First-principles data

Mn3Fe5 in Cmm2 by MEAM (force field) -> K_0 160 GPa
ordered Cd0.5Zn0.5Te in P3m1 by PET-OMat-S (machine-learned potential) -> K_0 37 GPa
Pb3Si in P3m1 by PET-OMat-S (machine-learned potential) (remark: doubtful: it relaxed to a cell whose proportions differ from the given one's by over 8%) -> K_0 29 GPa
MgLu2Al in Fm-3m by MACE-MPA-0 (machine-learned potential) -> K_0 57 GPa
LaCrO3 in P6_3/mmc by SevenNet-0 (machine-learned potential) -> K_0 135 GPa; vs experimental value: LaCrO3 (Pnma): bulk modulus = 188 GPa (high-pressure neutron powder diffraction at room temperature)
CuPt-ordered In0.5Ga0.5As by LDA -> K_0 64 GPa
wurtzite AlN in P63mc, on the lattice of GaN by GGA-PBE -> K_0 127 GPa; vs experimental value: unstrained AlN (wurtzite, P63mc): bulk modulus = 202 GPa
Co2CuIn in P3m1 by PET-OMat-S (machine-learned potential) -> K_0 116 GPa
Fe2Co2PdNi3 in Pmm2 by EAM (force field) -> K_0 152 GPa
WNbC in R3m by PET-MAD-S 1.6 (machine-learned potential) -> K_0 258 GPa
HfMoCSi in R3m by SevenNet-l3i5 (machine-learned potential) -> K_0 185 GPa
InGaAl2O6 in R3 by GGA-PBE -> K_0 195 GPa
InBPSb in P3m1 by GGA-PBE -> K_0 70 GPa
GaBN2 in P-6m2 by LDA -> K_0 102 GPa
TiNbCu4Al2 in P4/mmm by PET-OMat-S (machine-learned potential) -> K_0 141 GPa
TiTaSi2 in P-6m2 by GGA-PBEsol -> K_0 170 GPa
TiAs in F-43m by GGA-PBE -> K_0 74 GPa
Zn2HfO4 in Fd-3m by SevenNet-0+D3(BJ) (machine-learned potential) -> K_0 165 GPa
Li6CuZn in P-6m2 by PET-OMAD-S (machine-learned potential) -> K_0 24 GPa
hexagonal ZnTe in P6_3mc by PBE+D3 -> K_0 49 GPa; vs experimental value: ZnTe (cubic ZnS type, F-43m): bulk modulus = 51 GPa (mean cation polyhedral modulus, equals crystal's by symmetry)
HfSnSi2O8 in I-4m2 by SevenNet-0+D3(BJ) (machine-learned potential) -> K_0 210 GPa
Ru2Co3Si10 in R-3m by PET-OMat-S (machine-learned potential) -> K_0 155 GPa
wurtzite GaN in P63mc by GGA-PBE -> K_0 170 GPa; vs experimental value: bulk modulus = 210 GPa (hexagonal, Voigt average of measured single-crystal stiffnesses)
BaTaO3 in Pm-3m by revPBE -> K_0 166 GPa
CuPdSn in I4/mmm by GGA-PBE -> K_0 111 GPa
InScO2 in P63/mmc by MACE-MPA-0 (machine-learned potential) -> K_0 123 GPa
Li2LaCd in Fm-3m, on the lattice of Li2LaIn by GGA-PBE -> K_0 36 GPa
Ga3P2As in I-4m2 by GFN1-xTB (tight binding) -> K_0 65 GPa
IrNi3Si4 in Pmc2_1 by SevenNet-l3i5 (machine-learned potential) -> K_0 173 GPa
ordered PbSn0.5Ge0.5 in P-4m2 by MACE-MPA-0 (machine-learned potential) -> K_0 29 GPa
Bh CoPt in P-6m2 by MACE-MPA-0 (machine-learned potential) -> K_0 231 GPa
SnPb in Fm-3m by PET-OMAD-S (machine-learned potential) -> K_0 47 GPa